compound & symmetry & case & functional & remark & result & lab value \\
\hline
InSi3C3N & Pm & - & DFT-PBEsol & - & E$_{form}$ -0.20 eV atom⁻¹ & - \\
Hf-Zr-Rh compound Hf$_2$ZrRh & #123 & uniaxial strain ε = +0.8% along [110] & r2SCAN+SOC & - & computed E$_g$ 0.00 eV & - \\
rhombohedral ScCuO$_2$ & - & uniaxial strain ε = -1.6% along [1$\bar{1}$00] & DFT-PBEsol & - & atomic volume 12.4 Å^3/atom & unstrained ScCuO2 (R-3m): volume = 12.75 Å³/atom (diffraction) \\
ordered In$_{0.25}$Al$_{0.75}$P$_{0.75}$As$_{0.25}$ & #25 & at 3 gigapascals & DFT-PBEsol & - & lowest ω$_{opt}$(Γ) (< 0 if imaginary) 67.36 cm-1; orientationally averaged electronic relative permittivity ε$_r$,∞ 9.070; direction-averaged n(0) 3.012 & - \\
ordered CdS$_{0.8}$Se$_{0.2}$ & #160 & - & DFT-r2SCAN & doubtful & static dielectric constant ε$_0$ 9.3 & - \\
Ba$_2$LuO$_3$F & #129 & - & DFT-HSE06 & - & E$_{form}$ -3.31 eV atom⁻¹ & - \\
post-perovskite MgGeO$_3$ & #63 & uniaxial strain ε = +0.75% along [010] & PET-OMat-S (machine-learned potential) & - & atomic volume 9.5 Å^3/atom & unstrained MgGeO3 (C2/c): volume = 10.88 Å³/atom (293 K, diffraction) \\
Cs2K2Na3LiTe4 & Fmm2 & - & DFT-PBEsol & - & static dielectric constant ε$_0$ 9.9 & - \\
Ba-Zn-Cu compound BaZnCu & #187 & lattice fixed to that of BaAuCu & LDA (VWN) & - & DOS near E$_F$ (about ±0.2 eV) 0.664 states/eV per atom; average electron speed at the Fermi level 5.358 10⁵ m/s & - \\
scandium niobium phosphide ScNbP$_2$ & #166 & - & DFT-PBEsol & - & lowest ω$_{opt}$(Γ) (< 0 if imaginary) 161.9 cm-1 & - \\
Ta-Nb-Au-In compound TaNb$_2$Au$_6$In$_3$ & #65 & - & DFT-PBEsol & without LO-TO splitting & highest-frequency Γ mode without LO–TO splitting 191 cm-1 & - \\
NaLuAs$_2$O$_6$ & #146 & - & DFT-PBEsol & - & E$_{form}$ -1.87 eV atom⁻¹ & - \\
B$_2$AsN & #115 & +1% equibiaxial strain in (001) & GFN1-xTB (tight binding) & without LO-TO splitting & highest-frequency Γ mode without LO–TO splitting 848 cm-1 & - \\
Nb-Cu compound Nb$_2$Cu$_3$ & #71 & - & DFT-r2SCAN & - & E$_{form}$ 0.10 eV atom⁻¹ & - \\
Ag2TeI6 & P-31m & - & r2SCAN+rVV10 & doubtful & harmonic average of the effective mass of holes over crystal directions 0.824 m0 & - \\
SnSb$_2$Te$_4$ & #166 & -1.2% equibiaxial strain in (0001) & rVV10 & without LO-TO splitting & highest-frequency Γ mode without LO–TO splitting 157 cm-1 & unstrained SnSb2Te4 (R-3m): highest zone-centre phonon = 160.9 cm⁻¹ (Raman scattering) \\